Relaxed structures from a DFT study of Mo on In's site in In2O3 (Ia-3); C2-symmetric In site

They can include metastable forms, forms that only their symmetry keeps from distorting, and reference structures, such as a clean host or a free molecule. Many lattices were held, and may come from another functional.

A supercell with the defect (31 In, 1 Mo and 48 O atoms, charge +2, net moment 1 μB), relaxed in r2SCAN:
80
Lattice="0 0 -10.1756 0 10.1756 0 10.1756 0 0" pbc="T T T"
In 2.5 2.904 -10.172
In 5.133 10.125 -10.171
O 6.509 3.731 -9.185
O 1.423 6.473 -9.185
O 8.802 8.829 -9.196
O 3.421 1.173 -8.991
O 6.054 6.503 -8.864
O 9.198 1.418 -8.835
O 0.962 3.688 -8.833
O 8.824 6.056 -8.751
O 4.092 8.804 -8.791
O 6.384 0.973 -8.741
O 3.74 4.027 -8.735
O 1.457 9.274 -8.673
In 10.15 7.6 -7.953
In 5.122 2.554 -7.921
Mo 2.83 0 -7.632
In 7.976 0 -7.632
In 2.209 5.088 -7.632
In 7.29 5.088 -7.631
In 10.15 2.576 -7.31
In 5.121 7.621 -7.343
O 1.458 0.902 -6.589
O 4.092 1.372 -6.473
O 8.824 4.12 -6.512
O 3.741 6.149 -6.529
O 6.384 9.203 -6.522
O 6.054 3.672 -6.399
O 0.962 6.487 -6.43
O 9.197 8.758 -6.429
O 3.421 9.003 -6.273
O 8.803 1.347 -6.067
O 1.424 3.702 -6.078
O 6.509 6.445 -6.078
In 5.134 0.051 -5.092
In 2.565 2.223 -5.067
In 7.65 2.899 -5.075
In 5.1 5.121 -5.071
In 10.169 5.075 -5.078
In 2.5 7.272 -5.091
In 7.629 7.964 -5.076
In 10.166 10.165 -5.065
O 6.544 1.358 -4.108
O 3.674 3.766 -4.112
O 8.748 6.429 -4.116
O 1.45 8.833 -4.119
O 0.991 1.414 -3.77
O 4.094 6.555 -3.77
O 6.037 8.765 -3.767
O 3.766 0.967 -3.688
O 9.212 3.656 -3.745
O 6.43 4.124 -3.653
O 1.334 6.054 -3.659
O 8.834 9.194 -3.653
In 5.103 2.556 -2.876
In 0.003 7.628 -2.876
In 2.228 0 -2.544
In 7.296 0 -2.544
In 2.878 5.088 -2.544
In 7.98 5.088 -2.544
In 0.003 2.548 -2.212
In 5.103 7.62 -2.211
O 8.835 0.982 -1.435
O 1.334 4.121 -1.428
O 6.43 6.052 -1.435
O 3.765 9.209 -1.401
O 6.037 1.41 -1.321
O 4.094 3.62 -1.319
O 9.213 6.521 -1.343
O 0.991 8.761 -1.318
O 1.45 1.343 -0.968
O 8.748 3.747 -0.972
O 3.674 6.41 -0.977
O 6.543 8.818 -0.979
In 10.166 0.01 -0.023
In 7.629 2.212 -0.011
In 5.1 5.055 -0.017
In 10.169 5.1 -0.009
In 7.65 7.277 -0.012
In 2.565 7.952 -0.021

A supercell with the defect (63 In, 1 Mo and 96 O atoms, charge +2, net moment 1 μB), relaxed in r2SCAN:
160
Lattice="-10.1756 -10.1756 0 -10.1756 0 -10.1756 0 -10.1756 -10.1756" pbc="T T T"
O -11.54 -11.529 -19.379
O -14.304 -13.851 -19.012
O -16.615 -16.344 -18.922
In -13.065 -15.261 -17.801
In -12.364 -10.176 -17.808
In -15.267 -12.719 -17.469
In -10.204 -7.598 -17.479
O -8.714 -9.272 -16.768
O -16.607 -14.313 -16.702
O -13.903 -11.147 -16.692
O -16.261 -18.978 -16.649
O -14.292 -16.692 -16.579
O -11.122 -11.59 -16.609
O -18.942 -16.655 -16.247
O -13.84 -13.916 -16.24
O -11.54 -8.822 -16.236
In -15.225 -20.301 -15.26
In -12.705 -17.457 -15.254
In -15.256 -15.248 -15.251
In -17.814 -13.064 -15.267
In -12.72 -12.38 -15.263
In -10.181 -10.186 -15.245
In -7.614 -7.957 -15.242
O -13.824 -18.994 -14.282
O -16.68 -16.606 -14.288
O -11.601 -13.92 -14.297
O -8.722 -11.515 -14.311
O -13.828 -8.831 -14.294
O -9.192 -8.758 -13.955
O -11.145 -16.691 -13.918
O -16.244 -13.834 -13.922
O -14.29 -11.598 -13.922
O -6.421 -9.215 -13.862
O -11.146 -6.52 -13.923
O -13.917 -16.23 -13.832
O -19.011 -14.294 -13.838
O -8.844 -14.296 -13.833
O -11.512 -11.153 -13.837
In -10.178 -12.724 -13.059
In -15.25 -17.795 -13.049
In -17.471 -15.263 -12.72
In -12.374 -15.263 -12.72
In -13.062 -10.175 -12.728
In -7.965 -10.178 -12.714
In -2.887 -10.176 -12.711
In -12.38 -5.088 -12.72
In -10.178 -17.803 -12.38
In -15.25 -12.732 -12.391
In -5.092 -12.719 -12.372
In -10.177 -7.632 -12.384
O -11.513 -19.374 -11.602
O -8.843 -16.231 -11.606
O -13.918 -14.297 -11.607
O -6.428 -11.15 -11.6
O -16.596 -11.137 -11.577
O -11.531 -9.199 -11.61
O -8.835 -6.057 -11.601
O -11.145 -13.837 -11.521
O -19.367 -11.593 -11.485
O -9.204 -11.598 -11.529
O -14.323 -8.76 -11.499
O -4.115 -8.753 -11.517
O -6.068 -6.517 -11.517
O -11.147 -3.656 -11.517
O -16.68 -13.921 -11.151
O -13.824 -11.533 -11.157
O -8.758 -8.829 -11.162
O -11.61 -6.429 -11.152
O -11.601 -16.607 -11.143
O -6.517 -13.938 -11.148
O -3.652 -11.52 -11.146
In -7.676 -17.447 -10.178
In -15.256 -15.279 -10.188
In -10.182 -15.25 -10.179
In -12.705 -13.07 -10.186
In -17.79 -12.395 -10.198
In -7.634 -12.379 -10.174
In -15.225 -10.225 -10.179
In -10.187 -10.176 -10.18
In -5.088 -10.174 -10.168
In -12.728 -7.967 -10.187
In -2.545 -7.971 -10.176
In -7.638 -7.287 -10.172
In -15.265 -5.106 -10.179
In -10.182 -5.088 -10.182
In -12.722 -2.891 -10.179
O -8.74 -13.926 -9.198
O -11.621 -11.512 -9.199
O -6.514 -8.824 -9.203
O -13.845 -6.441 -9.19
O -3.664 -6.435 -9.199
O -8.766 -3.696 -9.192
O -16.934 -9.007 -8.993
O -14.292 -13.834 -8.861
O -9.216 -16.677 -8.831
O -6.063 -11.599 -8.833
O -16.262 -11.55 -8.79
O -8.845 -11.147 -8.752
O -0.947 -8.761 -8.83
O -11.184 -8.747 -8.835
O -9.209 -6.499 -8.834
O -11.532 -4.123 -8.754
O -11.52 -14.288 -8.746
O -13.991 -9.203 -8.744
O -3.728 -9.204 -8.748
O -6.431 -6.039 -8.737
O -8.714 -0.903 -8.672
In -10.181 -12.718 -7.967
In -5.092 -7.632 -7.969
In -10.203 -2.578 -7.961
In -15.232 -7.62 -7.925
In -7.975 -15.272 -7.63
Mo -17.519 -10.176 -7.631
In -12.395 -10.176 -7.632
In -7.298 -10.176 -7.632
In -7.974 -5.08 -7.633
In -2.889 -5.09 -7.638
In -10.181 -7.634 -7.296
In -5.057 -2.556 -7.339
O -13.992 -11.148 -6.52
O -8.845 -9.204 -6.511
O -11.52 -6.064 -6.517
O -1.356 -6.052 -6.51
O -6.44 -4.007 -6.517
O -9.209 -13.851 -6.43
O -11.184 -11.605 -6.428
O -6.064 -8.753 -6.431
O -4.128 -6.5 -6.427
O -9.216 -3.673 -6.432
O -6.759 -1.168 -6.271
O -6.514 -11.527 -6.061
O -11.621 -8.84 -6.065
O -8.74 -6.425 -6.065
O -3.669 -3.734 -6.074
In -12.728 -12.384 -5.076
In -10.187 -10.175 -5.084
In -5.088 -10.177 -5.095
In -7.634 -7.972 -5.09
In -2.546 -7.285 -5.085
In -10.182 -5.101 -5.085
In -5.089 -5.07 -5.084
In -0.006 -5.088 -5.081
In -7.676 -2.905 -5.085
O -8.758 -11.522 -4.102
O -6.516 -6.413 -4.116
O -1.434 -3.747 -4.112
O -6.079 -3.625 -3.766
O -4.147 -1.415 -3.764
O -11.531 -11.152 -3.654
O -6.428 -9.201 -3.664
O -9.204 -8.752 -3.734
O -3.753 -6.056 -3.658
In -10.177 -12.719 -2.879
In -5.092 -7.632 -2.892
In -7.965 -10.174 -2.55
In -7.295 -5.088 -2.544
O -3.753 -4.12 -1.429
O -6.078 -6.551 -1.322
O -8.723 -8.836 -0.953
In -10.181 -10.165 -0.018

A supercell with the defect (31 In, 1 Mo and 48 O atoms, charge +2, net moment 1 μB), relaxed in HSE06:
80
Lattice="0 0 -10.1514 0 10.1514 0 10.1514 0 0" pbc="T T T"
In 2.484 2.901 -10.149
In 5.121 10.095 -10.148
O 6.485 3.722 -9.162
O 1.413 6.461 -9.162
O 8.778 8.809 -9.173
O 3.398 1.165 -8.956
O 9.166 1.415 -8.813
O 0.952 3.683 -8.812
O 6.036 6.486 -8.842
O 4.079 8.786 -8.771
O 6.361 0.973 -8.721
O 3.723 4.013 -8.715
O 8.796 6.044 -8.732
O 1.452 9.252 -8.648
In 5.103 2.55 -7.9
In 10.119 7.581 -7.935
Mo 2.816 0 -7.614
In 7.953 0 -7.614
In 2.195 5.076 -7.614
In 7.266 5.076 -7.613
In 10.119 2.571 -7.292
In 5.103 7.602 -7.327
O 1.454 0.899 -6.578
O 4.079 1.365 -6.457
O 8.796 4.108 -6.496
O 3.723 6.139 -6.512
O 6.361 9.179 -6.506
O 6.035 3.665 -6.384
O 0.953 6.468 -6.415
O 9.166 8.736 -6.414
O 3.398 8.986 -6.272
O 8.779 1.343 -6.055
O 1.413 3.691 -6.065
O 6.486 6.43 -6.065
In 5.121 0.056 -5.079
In 2.554 2.214 -5.056
In 7.626 2.893 -5.063
In 5.081 5.108 -5.058
In 10.138 5.062 -5.066
In 2.484 7.251 -5.079
In 7.604 7.944 -5.064
In 10.136 10.139 -5.053
O 6.523 1.357 -4.096
O 3.659 3.755 -4.1
O 8.721 6.414 -4.103
O 1.439 8.809 -4.107
O 0.985 1.408 -3.762
O 4.076 6.538 -3.761
O 6.018 8.747 -3.758
O 3.751 0.966 -3.681
O 9.182 3.647 -3.736
O 1.324 6.04 -3.651
O 6.408 4.112 -3.644
O 8.807 9.169 -3.646
In 5.084 2.55 -2.869
In 10.148 7.61 -2.869
In 2.217 0 -2.538
In 7.274 0 -2.538
In 2.866 5.076 -2.538
In 7.954 5.076 -2.538
In 10.147 2.542 -2.207
In 5.084 7.602 -2.207
O 8.807 0.982 -1.43
O 1.324 4.111 -1.424
O 6.408 6.04 -1.431
O 3.751 9.186 -1.396
O 6.018 1.404 -1.318
O 4.076 3.614 -1.315
O 9.183 6.504 -1.34
O 0.985 8.743 -1.314
O 1.44 1.342 -0.968
O 8.721 3.738 -0.973
O 3.659 6.397 -0.976
O 6.522 8.795 -0.979
In 10.136 0.013 -0.022
In 7.604 2.207 -0.011
In 5.081 5.044 -0.018
In 10.138 5.09 -0.01
In 7.626 7.258 -0.013
In 2.554 7.937 -0.02

A supercell with the defect (31 In, 1 Mo and 48 O atoms, charge +2, net moment 1 μB), relaxed in PBEsol:
80
Lattice="0 0 -10.1698 0 10.1698 0 10.1698 0 0" pbc="T T T"
In 2.492 2.903 -10.166
In 5.126 10.119 -10.165
O 6.496 3.728 -9.179
O 1.414 6.473 -9.177
O 8.793 8.823 -9.19
O 3.411 1.163 -8.983
O 6.045 6.497 -8.86
O 9.186 1.416 -8.83
O 0.956 3.689 -8.827
O 4.076 8.813 -8.775
O 6.376 0.975 -8.738
O 3.732 4.02 -8.732
O 8.812 6.053 -8.748
O 1.447 9.279 -8.659
In 5.113 2.552 -7.915
In 10.136 7.594 -7.949
In 7.968 0 -7.628
In 2.201 5.085 -7.627
In 7.277 5.084 -7.627
Mo 2.82 10.169 -7.629
In 10.139 2.573 -7.304
In 5.113 7.618 -7.34
O 1.454 0.897 -6.585
O 4.07 1.361 -6.479
O 8.813 4.115 -6.508
O 3.732 6.149 -6.523
O 6.376 9.195 -6.517
O 6.045 3.672 -6.395
O 0.957 6.48 -6.427
O 9.185 8.753 -6.425
O 3.41 9.002 -6.278
O 8.794 1.346 -6.065
O 1.416 3.698 -6.076
O 6.497 6.442 -6.076
In 5.127 0.053 -5.092
In 2.557 2.218 -5.064
In 7.64 2.899 -5.073
In 5.091 5.119 -5.067
In 10.157 5.071 -5.075
In 2.492 7.267 -5.088
In 7.618 7.961 -5.074
In 10.156 10.159 -5.064
O 6.532 1.358 -4.105
O 3.668 3.762 -4.109
O 8.739 6.425 -4.113
O 1.443 8.828 -4.116
O 0.986 1.41 -3.765
O 4.084 6.549 -3.766
O 6.028 8.762 -3.764
O 3.758 0.967 -3.689
O 9.2 3.655 -3.742
O 6.421 4.121 -3.653
O 1.327 6.052 -3.659
O 8.824 9.188 -3.653
In 5.094 2.555 -2.877
In 10.166 7.624 -2.877
In 2.22 0 -2.542
In 7.284 0 -2.543
In 2.872 5.085 -2.543
In 7.971 5.085 -2.543
In 10.166 2.546 -2.208
In 5.094 7.615 -2.208
O 8.823 0.983 -1.433
O 1.327 4.118 -1.426
O 6.421 6.049 -1.432
O 3.758 9.202 -1.398
O 6.029 1.407 -1.322
O 4.083 3.62 -1.32
O 9.2 6.516 -1.343
O 0.986 8.759 -1.318
O 1.443 1.341 -0.967
O 8.739 3.745 -0.973
O 3.668 6.408 -0.977
O 6.532 8.812 -0.979
In 10.153 0.01 -0.023
In 7.618 2.21 -0.011
In 5.09 5.051 -0.018
In 10.157 5.098 -0.01
In 7.639 7.27 -0.012
In 2.558 7.951 -0.02
